Ni1 Pd1 Ti2 (#99) / PET-OMat-S (machine-learned potential) / wavenumber of the lowest-lying optical phonon at the Brillouin zone centre (negative if imaginary) 120.8 1/cm
lithia (#136) / HSE06 hybrid DFT / atomic volume 9.3 Å3/atom; vs measured: Li2O (Fm-3m): volume 8.18 Å³/atom (diffraction)
Pt4 S3 Se5 (#156) / HSE12s / calculated band gap 0.30 eV
AlBAs2 (P-4m2), +1% biaxial strain in the (001) plane, other dimensions held / RS-DDH / calculated band gap 1.20 eV
Au1 N1 Ta1 Zr2 (#123) / HSE06 hybrid DFT (remark: doubtful: it includes the strain energy of another functional's geometry) / formation energy from the elements -0.88 eV atom⁻¹
Ca1 Cu3 Sc2 (#123) / PET-OMat-S (machine-learned potential) / atomic volume 18.8 Å3/atom
V1 Zr5 (#12) / DFT (PBEsol) / Debye temperature Θ_D from the average sound velocity 244.5 K
Co1 H6 La1 (#166) / DFT-LDA / calculated lowest direct bandgap 1.724 eV